| crystal | space group | system | expt. | functional | remark | volume [Å³ per atom] |
|---|---|---|---|---|---|---|
| hexagonal InBNP | P-6m2 | - | - | PBE+D3(BJ) | - | 17.0 |
| tetragonal ordered W₀.₅Mo₀.₅O₃ | P4/nmm | P4/nmm configuration, 33% heteroatomic pairs | - | PBEsol | - | 13.9 |
| monoclinic ordered Hf₀.₂₅Ti₀.₇₅Si | Pm | - | - | LDA | - | 14.8 |
| monoclinic ordered Si₀.₅Ge₀.₅ | Cm | +2.4% (001) biaxial strain | - | PBEsol | - | 22.2 |
| trigonal BaSrCaMgSi₂O₈ | P3m1 | -1.5% axial strain in the [0001] direction | - | PET-OMAD-S (machine-learned potential) | - | 12.6 |
| orthorhombic Nb₂O₅ | Pmm2 | +1% (010) biaxial strain | unstrained Nb2O5 (C2/c): volume = 11.91 Å³/atom (diffraction) | PBEsol | - | 12.5 |
| PdNi3Ge2Si2 | Pm | - | - | PBE | - | 13.8 |
| trigonal Co₂NiCu₂ | P3m1 | -0.75% axial strain in the [0001] direction | - | PBEsol | - | 10.7 |
| tetragonal Li₂FeNiO₄ | I-4m2 | +1.6% (110) biaxial strain | - | SevenNet-0 (machine-learned potential) | - | 9.2 |
| cubic ordered Cd₀.₂₅Zn₀.₇₅Te | P-43m | - | - | PBEsol | - | 29.5 |
| NaCl-type TlI | - | - | TlI (Pm-3m): volume = 36.99 Å³/atom (diffraction) | PBE+SOC | - | 44.7 |
| monoclinic ZrCl₄ | P2/c | -1.2% (001) biaxial strain | unstrained ZrCl4 (P2/c): volume = 27.82 Å³/atom (diffraction) | PET-OMat-S+D3(BJ) (machine-learned potential) | - | 27.2 |
| monoclinic Nb₃WO₈ | C2/m | +1.5% axial strain in the [010] direction | - | SevenNet-0 (machine-learned potential) | doubtful: it relaxed to a cell whose proportions differ from the given one's by over 8% | 12.5 |
| tetragonal YCoGa₅ | P4/mmm | - | - | PBEsol | - | 16.8 |
| cubic Ba₂LiOsO₆ | Fm-3m | - | volume = 13.31 Å³/atom (diffraction) | PET-OMat-S (machine-learned potential) | - | 13.8 |
| rhombohedral MgZn₅O₆ | R3 | -1% (0001) biaxial strain | - | rigid-ion Morse (force field) | - | 11.6 |